First-principles data

| compound | space group | system | lab value | theory | remark | result |
|---|---|---|---|---|---|---|
| Zr₂WSi₂ | P4/mbm | - | - | r2SCAN meta-GGA | - | unit-cell parameter a 6.699 angstrom; unit-cell parameter c 3.795 angstrom; D_calc 8.240 g cm⁻³; mean nearest-neighbor separation 2.562 angstrom |
| CaYB₂O₆ | R3̄ | - | - | MACE-MPA-0 (machine-learned potential) | - | lowest optical phonon frequency at Γ (imaginary shown as negative) 104.4 cm-1 |
| HgTl₂SnI₄ | C2/m | - | - | DFT (PBEsol) | - | elastic Debye temperature θ_D 102.5 K |
| MnRhPtZn | F4̄3m | - | - | PET-OMat-S (machine-learned potential) | without LO-TO splitting | highest optical phonon frequency at Γ 220 cm-1 |
| Ba5Mg | P-62m | - | - | mBEEF | - | ΔH_f 0.1 eV per atom |
| CdO | Fm-3m | +1.2% biaxial strain in the (001) plane | unstrained CdO (Fm-3m): volume = 12.95 Å³/atom (diffraction) | PET-OMat-S (machine-learned potential) | - | atomic volume 14 Å^3/atom |
| Cd₂Br₃Cl₃ | C2 | - | - | WC | - | hole effective mass m_h* harmonically averaged over directions 2.282 m0 |
| In₃AlAs₂Sb₂ | P3m1 | uniaxial strain ∥ [0001]: +2%, transverse dimensions constant | - | r2SCAN meta-GGA | without LO-TO splitting | highest optical phonon frequency at Γ 326 cm-1 |
| TiSn₃S₃Se₅ | P3m1 | +1.6% uniaxial strain parallel to [11̄00] | - | optB88-vdW | - | strain energy 1.393 meV per atom; uniaxial stress (tension positive) 1.354 GPa |
| TaV₂SiC₄ | P3m1 | (101̄0) biaxial strain, ε = +1% | - | HSE06 hybrid DFT | - | computed E_g 0.0 eV |
| Bi2Te3-type In₂Te₃ | R3̄m | +1.2% uniaxial strain parallel to [0001] | - | r²SCAN+D3(BJ) | without LO-TO splitting | highest optical phonon frequency at Γ 157 cm-1 |
| TiNbV₄ | F4̄3m | fixed TiNbCr₄ cell | - | r2SCAN meta-GGA | - | mean nearest-neighbor separation 2.564 angstrom; mean distance d_avg of the 6 nearest atoms from the V site 2.428 angstrom |
| L12-ordered AuNi₃ | - | fixed AuCu₃ cell | - | DFT-LDA | - | average DOS within approximately ±0.2 eV of the Fermi level 1.877 states/eV per atom; average v_F 1.777 10⁵ m/s; spin polarization near E_F -78.08 %; maximum local spin moment 0.506 μ_B |
| LiC₂HO₂ | P1̄ | +3% uniaxial strain parallel to [100] | - | r2SCAN meta-GGA | - | total (electronic + ionic) dielectric constant 4 |
| Ga₆AlP₃Bi₄ | R3m | - | - | r2SCAN meta-GGA | - | atomic volume 27 Å^3/atom |
| RbBa₂TaO₅ | Immm | (010) biaxial strain, ε_∥ = +1.6%, ε_⊥ = 0 | - | evGW0@PBEsol | - | computed direct gap E_g,dir 4.721 eV |
| VCo₃Al₂ | P4/mmm | - | - | r2SCAN meta-GGA | - | lowest optical phonon frequency at Γ (imaginary shown as negative) 153.4 cm-1 |
| FeCo₂AlC | P4/mmm | - | - | HSE06 hybrid DFT | doubtful: the run may have ended in a false, metastable or unconverged electronic or spin state | atomic volume 11 Å^3/atom |
| Sc3SeTe2 | Immm | - | - | r2SCAN meta-GGA | - | average DOS within approximately ±0.2 eV of the Fermi level 0.612 states/eV per atom |
| NaInGeO₄ | I4̄ | - | - | SCAN | doubtful: it includes the strain energy of another functional's geometry | ΔH_f -1.8 eV per atom |
| LiSc₂O₃H | Immm | - | - | r2SCAN meta-GGA | without LO-TO splitting | highest optical phonon frequency at Γ 1924 cm-1 |
| NaBrCl₂ | R3̄m | - | - | DFT (PBEsol) | - | computed direct gap E_g,dir 2.388 eV |
| MgCdZn₃Se₅ | Imm2 | - | - | DFT (PBEsol) | - | ΔH_f -0.7 eV per atom |
| HfIr₂Ga | I4/mmm | - | - | r²SCAN+SOC | - | average DOS within approximately ±0.2 eV of the Fermi level 0.221 states/eV per atom; average v_F 8.676 10⁵ m/s |